Computed values

DFT (PBEsol) run on orthorhombic Mg₂Cd₂BeSe₅ [Imm2, #44] finished: formation energy from the elements = -0.83 eV/atom
PET-MAD-S 1.6 (machine-learned potential) run on trigonal Ta₃W₂Mo [P3m1, #156] finished: mean atomic volume = 16.8 Å³/atom
vdW-DF3-opt1 run on cubic NbC finished: mean atomic volume = 11.1 Å³/atom [experimental value: volume 11.16 Å³/atom (diffraction)]
DFT (PBEsol) run on orthorhombic InGa₃PSbAs₂ [Pmm2, #25] finished: Voigt–Reuss–Hill shear modulus = 36.65 GPa, modulus of elasticity (Hill average) = 92.20 GPa, largest normal-mode wavenumber at the simulation cell's Brillouin-zone center = 347.7 cm⁻¹, energy relative to the composition-weighted average of InGa₃PAs₃ and InGa₃PSb₃ in their Pmm2 forms = 2.368 meV atom⁻¹, Poisson's ratio (Voigt–Reuss–Hill average) = 0.258, hardness (Vickers, empirical estimate) = 5.534 GPa
hybrid DFT (HSE06) run on Hf₂SnN MAX phase finished: formation energy from the elements = -1.04 eV/atom
DFT (PBEsol) run on LiSr2AgAs2 [P-6m2] (remark: doubtful: the gap is so narrow that the bands may be inverted) finished: harmonic average of the effective mass of holes over crystal directions = 0.060 m_0
hybrid DFT (HSE06) run on orthorhombic Nb₆MoRh [Cmmm, #65] finished: lowest optical phonon frequency at Γ (imaginary shown as negative) = 142.8 cm⁻¹
DFT (PBEsol) run on trigonal CsSnTlCl₆ [P312, #149] (remark: without LO-TO splitting) finished: highest optical phonon frequency at Γ = 235 cm⁻¹
DFT (PBEsol) run on tetragonal HfNi₂Si₂ [I4/mmm, #139] finished: D(E) averaged from about 0.2 eV below to about 0.2 eV above EF = 0.528 states/eV per atom, Drude ħω_p (rms average over x, y and z) = 5.385 eV, ab-plane unscreened plasma frequency = 4.690 eV, intraband plasma energy for polarisation parallel to the c axis = 6.556 eV, direction-averaged resistivity scaling figure of merit (ρ0λ) = 9.669 10⁻¹⁶ Ω m², basal-plane ρλ = 11.80 10⁻¹⁶ Ω m²
HLE16 run on cubic VCoGe [F-43m, #216] finished: birefringence (ne − no) = 0.000
MN15-L run on trigonal In₃AlN₃P [P3m1, #156] finished: D(E) averaged from about 0.2 eV below to about 0.2 eV above EF = 0.073 states/eV per atom
DFT (r2SCAN) run on orthorhombic Y₃ScAg₆ [Amm2, #38] finished: mean atomic volume = 21.6 Å³/atom